Q: What does DFT (PBE) give for MgAg4Cd2Sn (space group R-3m, No. 166)?
A: The unit-cell parameter a is 4.801 angstrom, the c-axis length is 24.04 angstrom, the density is 8.299 g/cm3 and the mean distance to the closest neighbouring atom is 2.896 angstrom.

Task: estimate the r2SCAN meta-GGA result for AgInS2 (space group I4/mcm, No. 140).
Answer: formation energy from the elements -0.39 eV atom⁻¹

Task: estimate the DFT (PBE) result for K2ZnZrS4 (space group F-43m) (remark: doubtful).
Answer: direction-averaged hole mass m_h (harmonic mean) 1.611 m₀

Q: What does Vashishta (force field) give for SiO2 (space group Pna21, No. 33) (uniaxial strain ε = +1.2% along [010])?
A: The strain energy is 0.223 meV/atom and the uniaxial stress (tension positive) is 0.405 GPa.

Q: What does rSCAN give for Cu2AlGaO4 (space group P-3m1, No. 164) (remark: doubtful)?
A: The direction-averaged hole mass m_h (harmonic mean) is 4.138 m₀.

Task: estimate the PBE+D3(BJ) result for SnZnO2 (space group P4mm, No. 99).
Answer: unit-cell parameter a 3.884 angstrom, c-axis length 4.455 angstrom, density 5.338 g/cm3, mean distance to the closest neighbouring atom 2.073 angstrom, shortest O–neighbor distance in the first coordination shell 2.019 angstrom and longest O bond length in the first coordination shell 2.236 angstrom

Q: What does RPBE+D3 give for tetragonal BiOCl (space group P4/nmm, No. 129)?
A: The G_Hill is 25.04 GPa, the Young's modulus (Voigt–Reuss–Hill average) is 64.04 GPa, the elastic modulus C11 is 118.7 GPa, the elastic modulus C12 is 58.27 GPa and the elastic modulus C13 is 28.58 GPa.

As measured, unstrained MoP (P-6m2) has a volume of 14.35 Å³/atom (diffraction).
Task: estimate the r2SCAN meta-GGA result for hexagonal MoP (uniaxial strain ε = -0.8% along [0001]).
Answer: atomic volume 14.4 Å^3/atom

Task: estimate the HSE06 hybrid DFT result for hexagonal Gd2O3 (+1% (0001) biaxial strain).
Answer: total magnetic moment per atom 2.80 Bohr magnetons per atom

Task: estimate the DFT (PBEsol) result for B3AlN2P2 (space group P3m1).
Answer: bulk modulus B_0 199 GPa

Q: What does PET-MAD-S 1.6 (machine-learned potential) give for Lu2ScTl9 (space group P-3m1, No. 164)?
A: The G_Hill is 11.17 GPa, the Young's modulus (Voigt–Reuss–Hill average) is 31.24 GPa, the elastic modulus C11 is 71.68 GPa, the elastic modulus C12 is 42.91 GPa, the elastic modulus C13 is 38.42 GPa and the elastic modulus C33 is 76.27 GPa.

Q: What does revPBE give for InAgSe (space group Pmmm) (at 15 GPa)?
A: The theoretical bandgap is 0.00 eV.

Task: estimate the revPBE result for Zn2SnGeO6 (space group R3).
Answer: direction-averaged hole mass m_h (harmonic mean) 2.732 m₀

Q: What does MS2 give for RbSnBr2I (space group P4/mmm, No. 123)?
A: The CBM effective mass is 0.08 m₀.

Q: What does r2SCAN meta-GGA give for Sc2TaNbO8 (space group C2, No. 5)?
A: The density is 5.775 g/cm3, the mean distance to the closest neighbouring atom is 1.948 angstrom, the unit-cell parameter a is 9.610 angstrom, the lattice constant b is 11.44 angstrom, the c-axis length is 6.979 angstrom and the lattice angle β of the conventional cell is 132.5 deg.

Task: estimate the DFT-LDA result for Li2BiSbO6 (space group R3, No. 146) (+1.6% (0001) biaxial strain) (remark: doubtful).
Answer: direction-averaged hole mass m_h (harmonic mean) 3.228 m₀

Q: What does r2SCAN meta-GGA give for Ag3Cu3AlSn (space group Pm)?
A: The electronic density of states near the Fermi level (within about 0.2 eV) is 0.276 states/eV per atom.

Q: What does PET-MAD-S 1.6 (machine-learned potential) give for an atomically thin sheet of Mo2ReS5Se (uniaxially strained by +1% along a shortest lattice vector)?
A: The strain energy is 1.108 meV/atom and the uniaxial stress (tension positive) is 1.097 N/m.

When Ho2O2Se (P-3m1) is measured, the volume is 16.98 Å³/atom (diffraction).
Task: estimate the DFT (PBEsol) result for Ho2O2Se (space group P-3m1, No. 164).
Answer: atomic volume 16.8 Å^3/atom

Task: estimate the HSE06@PBE result for cubic PbZrO3 (space group Pm-3m) (at 12 GPa).
Answer: theoretical lowest direct bandgap 3.493 eV

In experiments on NbN (Fm-3m), the shear modulus is 165 GPa (Voigt average of elastic constants measured by neutron scattering), the Young's modulus is 360 GPa (cubic, 298 K), the C11 is 608 GPa (295 K, neutron scattering), the C12 is 134 GPa (295 K, neutron scattering) and the C44 is 117 GPa (295 K, neutron scattering).
Q: What does DFT (PBEsol) give for NbN (space group Fm-3m)?
A: The electronic density of states near the Fermi level (within about 0.2 eV) is 0.479 states/eV per atom, the G_Hill is 136.9 GPa, the Young's modulus (Voigt–Reuss–Hill average) is 361.6 GPa, the elastic modulus C11 is 714.9 GPa, the elastic modulus C12 is 146.4 GPa and the elastic modulus C44 is 79.94 GPa.

Q: What does DFT (PBE) give for Ni2AuSn (space group Cmcm, No. 63) ([100] axis strained by +2.4%, remaining dimensions unchanged)?
A: The electronic density of states near the Fermi level (within about 0.2 eV) is 0.564 states/eV per atom.

Q: What does HSEsol give for ScBi2FeO6 (space group R3, No. 146) (uniaxial strain ε = -0.75% along [0001]) (remark: not the ground state)?
A: The maximum atom-resolved spin moment is 3.971 μB.

Task: estimate the r2SCAN meta-GGA result for Sc2InAl3Cd3O12 (space group Cm).
Answer: average distance from the Cd site to its 4 nearest neighbors 2.161 angstrom